First-principles data

HSE06 run on Zn4In2O7 in P6_3/mmc finished: Raman scattering efficiency of the strongest peak above 50 cm⁻¹ (HSE06) = 60.1 10⁻⁹ per cm and steradian, total Raman scattering efficiency above 50 cm⁻¹ (HSE06, LO modes excluded) = 137.8 10⁻⁹ per cm and steradian, fraction of the total integrated Raman intensity in the strongest peak (HSE06) = 44 %, HSE06 maximum zone-center phonon frequency without the non-analytical term correction = 730 cm-1
r2SCAN run on C49 titanium digermanide, (021) face finished: E_vac − EF = 4.69 eV
HSE06 run on K2PdAs2 in Cmcm finished: cell volume per atom = 28.7 Å3/atom
r²SCAN, harmonic run on silver aluminum ditelluride in I-42d finished: min ω_opt(Γ) (r2SCAN, < 0 if imaginary) = 32 cm-1, frequency of the top phonon branch at Γ at the r2SCAN level, ignoring LO-TO splitting = 313 cm-1, lowest cell-doubling phonon frequency (r2SCAN, negative if imaginary) = 29 cm-1, r²SCAN minimum phonon frequency (negative if imaginary, otherwise set to 0) = 0 cm-1, maximum phonon wavenumber at the r2SCAN level = 331 cm-1, r2SCAN phonon frequency averaged over all modes = 142 cm-1
PBEsol, with HSE06's band energies run on Ba2PCl in R-3m finished: acoustic-mode share of the resistance to electron transport, to the nearest 5 percent = 0.00 %, τm (electrons) = 10 fs, electron mobility along the highest-mobility axis (full matrix elements) = 34 cm²/Vs, magnitude of the Seebeck coefficient at an electron concentration of 10¹⁸ cm⁻³ in that model = 480 μV/K, electron density-of-states effective mass (HSE06) = 1.15 m0, μe ⊥ c (tetragonal, trigonal or hexagonal) = 34 cm²/Vs
r2SCAN run on Cu2Mn3O8 in C2/m finished: cell volume per atom = 10.0 Å3/atom; vs measured: volume = 10.04 Å³/atom (diffraction)
r2SCAN run on zinc blende beryllium monosulfide finished: r2SCAN Boltzmann-transport lattice thermal conductivity κl along the best-conducting direction at room temperature = 149.84 W m⁻¹ K⁻¹
r2SCAN run on BaGe2O5 in Cmce finished: shear modulus of elasticity = 63 GPa, modulus of elasticity = 159 GPa